1. KO6ScZr2 (No. 38): HSE06 hybrid DFT theoretical bandgap energy 5.06 eV
2. AlO4ScZn (No. 160), (0001)-plane biaxial strain: +2%, cell clamped out of plane: DFT (PBEsol) theoretical bandgap energy 3.05 eV
3. B2 rubidium chloride, +2.4% biaxial strain parallel to (110): HSE06@PBE theoretical bandgap energy 6.26 eV [experiment: unstrained RbCl (Fm-3m): band gap = 8.3 eV]
4. Fe3Co2Pd (P4/mmm): revPBE theoretical bandgap energy 0.00 eV
5. AgAlSeTe (No. 9), -1.2% biaxial strain parallel to (001): rSCAN theoretical bandgap energy 1.51 eV
6. rock-salt NaCl (Fm-3m): HSE06@PBE theoretical bandgap energy 6.50 eV [experiment: band gap = 8.5 eV]
7. MnRb2S2 (No. 72): DFT (PBEsol) theoretical bandgap energy 0.94 eV
8. CdZnSe2 (P3m1): DFT (PBE) theoretical bandgap energy 0.62 eV [experiment: CdZnSe2 (alloy, F-43m): band gap = 2.1 eV (experimental value quoted from Adachi's 2009 compilation)]